{"formula": "HfTaNb2W4", "sg": "C2/m, no. 12", "xc": "DFT-r2SCAN", "density [g/cm³]": 15.51, "mean distance to the nearest neighbour [Å]": 2.779, "lattice constant a [Å]": 5.620, "lattice constant b [Å]": 9.124, "lattice constant c [Å]": 5.690, "β of the conventional cell [°]": 110.0}
{"formula": "LiAgAlGaS4", "sg": "I-4", "xc": "DFT-PBEsol", "volume [Å³ per atom]": 20.2}
{"formula": "ordered MgS0.2Se0.2Te0.6", "sg": "R3m, no. 160", "xc": "PET-MAD-S 1.6 (machine-learned potential)", "volume [Å³ per atom]": 29.8}
{"formula": "Au5NiAs", "sg": "P4/mmm, no. 123", "xc": "vdW-DF3-opt1", "density of states within about 0.2 eV of the Fermi level [states/eV per atom]": 0.574}
{"formula": "ScLuZr6", "sg": "P-6m2, no. 187", "xc": "PET-OMat-S (machine-learned potential)", "bulk modulus [GPa]": 78}
{"formula": "LiMgPtAs", "sg": "F-43m", "xc": "WC", "calculated band gap [eV]": 0.00}
{"formula": "Co3Ag2Cu2", "sg": "Cm, no. 8", "xc": "EAM (force field)", "shear modulus (Hill average) [GPa]": 30.56, "Young's modulus (Hill average) [GPa]": 85.19, "Poisson's ratio (Hill average)": 0.394, "longitudinal speed of sound in a polycrystal [km/s]": 4.345, "transverse speed of sound in a polycrystal [km/s]": 1.820, "elastic Debye temperature [K]": 258.3}
{"formula": "AuRhO2", "sg": "P63/mmc, no. 194", "xc": "N12", "remark": "without LO-TO splitting", "top optical phonon [cm⁻¹]": 624}
{"formula": "Zr3Ti3Sn2Pb", "sg": "P-62m, no. 189", "xc": "DFT-PBEsol", "lowest optical phonon at the zone centre (negative if imaginary) [cm⁻¹]": 88.37}
{"formula": "Zr8SiC3", "sg": "R-3m, no. 166", "case": "at 12 GPa", "xc": "PET-MAD-S 1.6 (machine-learned potential)", "volume [Å³ per atom]": 17.1}
{"formula": "VS2", "sg": "R3m, no. 160", "xc": "r2SCAN+D3(BJ)", "density of states within about 0.2 eV of the Fermi level [states/eV per atom]": 0.825}
{"formula": "C2H5F6N2Sb", "sg": "P21/c, no. 14", "xc": "r2SCAN+D3(BJ)", "lattice constant a [Å]": 7.563, "lattice constant b [Å]": 9.301, "lattice constant c [Å]": 9.947, "density [g/cm³]": 2.810, "mean distance to the nearest neighbour [Å]": 1.433, "β of the conventional cell [°]": 98.44, "measured": "a = 7.729, b = 9.348, c = 10.175 Å (single crystal, 143 K, single-crystal X-ray diffraction, on the paper's own axes)"}